formula  space group  system  theory  remark  result  experiment
orthorhombic vanadium tantalum niobium sulfide VTa2NbS8  Pmmm  -  GGA-PBEsol  -  a 3.284 Å; b-axis lattice constant 8.339 Å; unit-cell edge length c 8.397 Å; crystal density 5.503 g/cm^3; average distance from each atom to its closest neighbor 2.381 Å; shortest S–neighbor distance in the first coordination shell 2.334 Å  -
pyrargyrite (Ag3SbS3)  -  -2.4% biaxial strain in the (0001) plane  PW91  -  effective mass of electrons 0.45 m₀  -
β-HGaO2  -  -  LDA  -  theoretical min. direct gap 3.276 eV  HGaO2 (Pnma): band gap 5.27 eV (film)
tetragonal magnesium mercury sulfide MgHgS2  P4/mmm  -  GGA-PBEsol  -  enthalpy of formation -0.73 eV atom⁻¹  -
Ni  -  -0.75% uniaxial strain along [110]  GGA-PBEsol  -  mean atomic volume 10.4 Å^3/atom  unstrained Ni (Fm-3m): volume 10.94 Å³/atom (293 K, diffraction)
pyrophanite (TiMnO3)  -  -  GGA-PBEsol  -  effective mass of electrons 2.25 m₀  -
monoclinic copper chromium oxide CuCrO2  C2/m  -1% biaxial strain in the (001) plane  mBJ  doubtful  hole conductivity effective mass (directional harmonic mean) 1.478 m₀  -
alpha-AlH3  -  +1% uniaxial strain along [0001]  GGA-PBEsol  doubtful  hole conductivity effective mass (directional harmonic mean) 2.526 m₀  -
W3MoO12  I4mm  -2.4% biaxial strain in the (001) plane  GGA-PBEsol  doubtful  effective mass of electrons 0.23 m₀  -
rhombohedral SnGeC12  R3m  -  AM05  -  density of states within about 0.4 eV of the Fermi energy 0.103 states/eV per atom  -
cubic Al4Sb3As  P-43m  -  GGA-PBEsol  -  mean atomic volume 27.6 Å^3/atom  -
rhombohedral Cd2AsCl  R3m  -  GGA-PBEsol  -  enthalpy of formation -0.34 eV atom⁻¹  -
trigonal Hg2Cd4SSe5  P3m1  -  r²SCAN  -  mean atomic volume 28.6 Å^3/atom  -
rhombohedral Cu3TeS3Cl  R3m  -  PW91  doubtful  hole conductivity effective mass (directional harmonic mean) 0.928 m₀  -
tetragonal strontium ruthenium niobium oxide Sr2RuNbO6  P4/mmm  -  MACE-MPA-0 (machine-learned potential)  -  lowest optical phonon frequency at Γ (imaginary shown as negative) 60.61 cm⁻¹  -
demicheleite-(Cl) (BiSCl)  Pnma  -  r2SCAN+D3(BJ)  -  a 7.808 Å; b-axis lattice constant 3.988 Å; unit-cell edge length c 9.921 Å; crystal density 5.944 g/cm^3; average distance from each atom to its closest neighbor 2.712 Å; shortest Cl–neighbor distance in the first coordination shell 2.908 Å  a = 7.75, b = 3.994, c = 9.976 Å (powder X-ray diffraction, on the paper's own axes), density 6.04 g/cm³ (298 K, X-ray)